When tetragonal intermetallic NiAg₂Cu₄ (I4mm) (-4.5% biaxial strain parallel to (001)) is calculated with DFT-PBEsol (remark: doubtful), the mean in-plane stress, positive in tension is -3.500 GPa. We ran HSE06@PBE on MgO2 (Pa-3) and found that its calculated smallest direct gap is 6.282 eV. Experiment gives MgO2 (Pa-3) an optical gap of 4.41 eV (nanostructure, UV-Vis absorption). When RuRhAl2 (Fm-3m) is calculated with MACE-MPA-0 (machine-learned potential) (remark: without LO-TO splitting), the top optical phonon is 319 cm-1. We ran r²SCAN+D3(BJ) on trigonal ZrHf₄S₂Se₈ (P3m1) and found that its mean electron mass is 0.54 m_e. We ran DFT-PBE on rhombohedral PbSi₅N₈ (R3̄m) (-0.75% biaxial strain parallel to (0001)) and found that its volume is 9.5 Å³/atom. We ran HSE06@PBE on clinopyroxene MgGeO₃ and found that its calculated smallest direct gap is 4.662 eV. Experiment gives MgGeO3 (Pbca) an optical gap of 5.68 eV (polycrystal, 295 K, diffuse reflectance). We ran DFT-PBE on cubic HfO₂ (Fm3̄m) and found that its energy of formation is -3.39 eV/atom. As measured, HfO2 (phase not stated) has a formation enthalpy of -273.6 kcal/mol (298.15 K, combustion calorimetry). We ran DFT-PBEsol on Cu3Au-type InPt₃ (+0.8% biaxial strain parallel to (111)) and found that its volume is 16.0 Å³/atom. When unstrained InPt3 (Pm-3m) is measured, the volume is 15.86 Å³/atom (diffraction).